formula	symmetry	functional	volume [Å3/atom]	experiment
α-dipotassium ditelluride	-	r2SCAN+rVV10	41.8	volume = 43.66 Å³/atom (diffraction)
Cu2BiYSr2O7	Ima2	DFT-r2SCAN	13.8	-
ZrNp3Tl3S8	R-3m	r2SCAN+rVV10	27.7	-
ordered Hf1.5Ti0.5CSb	P3m1	DFT-r2SCAN	16.7	-
Hf3CBi2	Immm	r2SCAN+rVV10	22.4	-
KSrCoCl5	C2/c	r2SCAN+U+rVV10	30.3	-
Al4NiYGe2	R-3m	DFT-r2SCAN	18.4	-
Ru5Si3	Pbam	DFT-r2SCAN	12.9	-
ZrHf2ScN4	P2/m	DFT-r2SCAN	11.6	-
BaNa2S2	P-3m1	r2SCAN+rVV10	26.7	-
MnTlLiI4	I-4	r2SCAN+U+rVV10	38.0	-
Pt4Sc3Ca2	P2_1/c	DFT-r2SCAN	20.8	-
Cr2TiSe6	C2/m	r2SCAN+rVV10	21.4	-
InAu2Ti3	P4/mmm	DFT-r2SCAN	17.7	-
GaZn2Ta	P4/mmm	DFT-r2SCAN	14.8	-
ZrAgSn	P63mc	DFT-r2SCAN	20.7	-
Ca2SrTeO6	P2_1/c	DFT-r2SCAN	13.9	-
Ra3Si4P6	P21/m	r2SCAN+rVV10	25.1	-
C20H20CoN6O10	P-1	r2SCAN+rVV10	9.2	-
AgKClF	P6_3mc	r2SCAN+rVV10	22.3	-
GaFeBi2O6	Cm	r2SCAN+U	13.3	-
Cd2SiF8	C2/m	DFT-r2SCAN	12.5	-
SnW3(PO4)6	P1	r2SCAN+U	13.9	-
K6CoS4	P63mc	r2SCAN+rVV10	28.0	-